According to PET-MAD-S 1.6 (machine-learned potential), cubic AuLaYZn (No. 216) has a V/N of 24.6 Å³ per atom. According to PET-OMat-S (machine-learned potential), triclinic Hg₄Mg₂S₃Se₃ (No. 1) has a modulus of rigidity (Hill average) of 15.86 GPa, a Hill-averaged Young's modulus of 42.74 GPa, a highest Γ-point phonon frequency of the simulation cell of 324.9 1/cm, a ΔE_mix vs. Imm2 MgHg₂S₃ and Imm2 MgHg₂Se₃ of -3.561 meV atom⁻¹, a Hill-averaged Poisson ratio of 0.347 and a longitudinal sound velocity vl (polycrystalline) of 3.366 km s⁻¹. According to r2SCAN+SOC, Fe2Al (P-3m1) has a near-Fermi-level density of states (DOS, window half-width ≈ 0.4 eV) of 0.386 states/eV per atom, a maximum local spin moment of 2.510 μB and a highest atom-resolved orbital moment mL in absolute value of 0.043 μB. At the GGA-PBEsol level, rhombohedral La₃MoO₆ (No. 148) (remark: not the ground state; doubtful: two programs disagree under PBEsol) shows a maximum local spin moment of 1.861 μB. According to WC, KRbSiF2Cl4 (Cm) has a heat of formation of -2.24 eV per atom. According to OFR2, cubic NbPdTi₂ (No. 225) has a calculated band gap Eg of 0.00 eV. According to PET-OMat-S (machine-learned potential), wurtzite ClLi has a V/N of 20.9 Å³ per atom. Experiment gives ClLi (Fm-3m) a volume of 17.00 Å³/atom (diffraction). At the GGA-PBEsol level, Cd4SSe2Te (R3m) (-2% biaxial strain in the (10-10) plane) (remark: without LO-TO splitting) shows a highest phonon wavenumber at q = 0 (without LO–TO splitting) of 278 1/cm. According to HSE03+SOC, TaCuAl (I4mm) has a calculated band gap Eg of 0.00 eV. According to WC, orthorhombic AuCdSr₂ (No. 38) has a heat of formation of -0.55 eV per atom. According to r²SCAN, orthorhombic perovskite KNbO₃ (-2.4% (001) biaxial strain) has a V/N of 12.6 Å³ per atom. Experiment gives unstrained KNbO3 (Amm2) a volume of 12.94 Å³/atom (diffraction). At the r²SCAN level, tetragonal Lu₄NbSi₄V₃ (No. 121) (remark: doubtful) shows a lowest optical-branch frequency at the BZ center (negative for an imaginary mode) of 85.13 1/cm. According to B1WC, tetragonal CaN₂Sn (No. 122) has a calculated Eg^dir of 2.380 eV. When CaN2Sn (R-3m) is measured, the band gap is 2.3 eV (UV-vis diffuse reflectance). According to r²SCAN, CaCd5 (P6/mmm) has a heat of formation of -0.20 eV per atom. According to r2SCAN+D3(BJ), BiSbS2Te (Cm) has a V/N of 27.8 Å³ per atom. At the GW (G0W0 from HSE06) level, ScNbO4 (Pnc2) shows a calculated Eg^dir of 5.620 eV. In the lab, ScNbO4 (monoclinic wolframite-type, P2/c) shows a band gap of 4.8 eV (powder, UV-vis diffuse reflectance). According to HSE03, tetragonal FeNb₃Rh₂ (No. 123) (remark: doubtful; without LO-TO splitting) has a highest phonon wavenumber at q = 0 (without LO–TO splitting) of 275 1/cm. According to HSE, Hf3TaC (Pm-3m) has a Hill-averaged Poisson ratio of 0.277, a longitudinal sound velocity vl (polycrystalline) of 4.570 km s⁻¹, a speed of sound (shear waves, polycrystal) of 2.540 km s⁻¹ and a θD^el of 319.9 K. At the DD-RSH-CAM level, tetragonal Al₂S₄Sr (No. 97) shows a calculated band gap Eg of 5.84 eV. According to GGA-PBEsol, rutile MoO₂ (No. 136) (under +3.6% shear between [110] and [001]) has a total magnetic moment per atom of 0.62 μ_B/atom. At the HSE level, hexagonal Nb₂ScZn₆ (No. 191) shows a near-Fermi-level density of states (DOS, window half-width ≈ 0.2 eV) of 0.443 states/eV per atom. According to PET-OMat-S (machine-learned potential), tetragonal CoMnP₂Sr (No. 119) (lattice fixed to that of SrMnIrP₂) has a lowest optical-branch frequency at the BZ center (negative for an imaginary mode) of 93.32 1/cm. At the GGA-PBEsol level, orthorhombic AlRu₅W₂ (No. 38) shows a θD^el of 392.6 K. At the GGA-PBEsol level, orthorhombic AuKS (No. 63) (remark: doubtful) shows a c-axis lattice parameter of 6.488 angstrom. Experiment gives it a = 6.304, b = 7.85, c = 6.52 Å (diffraction, on the paper's own axes).